## AuTe2I in Pmma, #51
PBEsol results
lattice parameter a: 12.38 Å
b-axis length: 4.074 Å
c-axis lattice parameter: 4.736 Å
ρ_calc: 8.048 g/cm^3
mean nearest-neighbour distance: 2.848 Å
mean Te–neighbor distance (3 nearest neighbors): 2.731 Å
experiment: a = 12.579, b = 4.056, c = 4.741 Å (diffraction, on the paper's own axes)

## ordered K1.5Na1.5BS3 in P-1, #2, Sb at the S position (Sb_S) (site 2 of 3), on 1 of 12 sublattice sites
PBEsol results
lattice parameter a: 6.849 Å
b-axis length: 7.165 Å
c-axis lattice parameter: 8.792 Å
average distance from the dopant site to its nearest neighbor: 2.216 Å
relative change in mean atomic volume: 5.650 %

## ordered Hf0.5Zr0.5O2 in P2_1/c, #14
LDA results
lattice parameter a: 5.769 Å
b-axis length: 4.798 Å
c-axis lattice parameter: 5.768 Å

## MnVC2 in P-6m2, #187
PBEsol results
lattice parameter a: 2.685 Å
c-axis lattice parameter: 5.283 Å
ρ_calc: 6.541 g/cm^3
mean nearest-neighbour distance: 2.009 Å
separation of the closest pair of atoms: 1.980 Å

## double perovskite Sr2CuTeO6, N at the O position (N_O) (5-fold site), with 8.33% nitrogen
PBEsol results
lattice parameter a: 5.415 Å
c-axis lattice parameter: 8.543 Å
average distance from the dopant site to its nearest neighbor: 1.975 Å
relative change in mean atomic volume: 0.065 %

## HfTiN2 in P4/mmm, O substituting for N (next to 4 Hf and 2 Ti), 1 in 16
PBE results
lattice parameter a: 3.127 Å
c-axis lattice parameter: 4.423 Å
average bond length at the dopant site (6 nearest neighbors): 2.297 Å
relative change in mean atomic volume: 0.192 %

## Al6P5As in Pm, #6
PBEsol results
lattice parameter a: 6.740 Å
b-axis length: 3.895 Å
c-axis lattice parameter: 9.533 Å

## beta-SiC, B at the C position (B_C), on 1 of 27 sublattice sites
r2SCAN results
lattice parameter a: 4.368 Å
average bond length at the dopant site (4 nearest neighbors): 1.936 Å
relative change in mean atomic volume: 0.874 %